{"formula": "Hg3Bi2P4", "sg": "P31m", "xc": "r2SCAN+rVV10", "calculated least direct gap [eV]": 0.42}
{"formula": "LaSc(BH4)6", "sg": "P-31c", "xc": "r2SCANh", "calculated least direct gap [eV]": 5.15, "density [g/cm³]": 1.36, "energy above competing phases [meV/atom]": 6}
{"formula": "Zn3ScN3", "sg": "P6_3/mcm", "xc": "r²SCAN", "calculated least direct gap [eV]": 1.66}
{"formula": "AgInI2", "sg": "P-42_1m", "xc": "HSE", "calculated least direct gap [eV]": 2.01, "calculated band gap with spin-orbit coupling [eV]": 1.63}
{"formula": "zinc titanium nitride (ZnTiN2)", "sg": "P3m1", "xc": "HSE", "calculated least direct gap [eV]": 2.49}
{"formula": "PtWO4", "sg": "Cmcm", "case": "no spin", "xc": "HSE", "calculated least direct gap [eV]": 1.47, "density [g/cm³]": 7.17}
{"formula": "AgV2O5", "sg": "Pnma", "xc": "r2SCAN+U", "calculated least direct gap [eV]": 1.28}
{"formula": "K3BiTe3", "sg": "P213", "xc": "HSE", "calculated least direct gap [eV]": 2.18}
{"formula": "Cu3Al20Sb21", "sg": "P3", "xc": "HSEsol", "calculated least direct gap [eV]": 1.37, "calculated band gap with spin-orbit coupling [eV]": 1.08, "density [g/cm³]": 4.49, "energy above competing phases [meV/atom]": 44}
{"formula": "barium titanium sulfide (BaTiS3)", "sg": "Pnma", "xc": "r2SCAN+rVV10", "calculated least direct gap [eV]": 0.46, "experiment": "BaTiS3 (quasi-1D hexagonal, P63cm): band gap = 0.35 eV (polarised infrared transmission)"}
{"formula": "ice XI (water)", "xc": "HSE06+D3", "calculated least direct gap [eV]": 7.60, "density [g/cm³]": 1.00, "energy above competing phases [meV/atom]": -361, "experiment": "density = 0.92 g/cm³ (ice XI (orthorhombic)); H2O (ice, P63/mmc): optical gap = 7.4 eV (ultraviolet absorption edge)"}
{"formula": "barium zirconium borate (BaZr(BO3)2)", "sg": "R-3", "xc": "HSE", "calculated least direct gap [eV]": 6.05}
{"formula": "YNi2F7", "sg": "P212121", "xc": "r2SCAN+U", "calculated least direct gap [eV]": 4.81}
{"formula": "LaPtNbO6", "sg": "P-1", "xc": "HSE", "calculated least direct gap [eV]": 2.23, "density [g/cm³]": 7.65}
{"formula": "MgHgZn2Te4", "sg": "I-42m", "xc": "HSE", "calculated least direct gap [eV]": 1.88}
{"formula": "TaFeRuAl", "sg": "F-43m", "xc": "r2SCAN+rVV10", "calculated least direct gap [eV]": 0.68}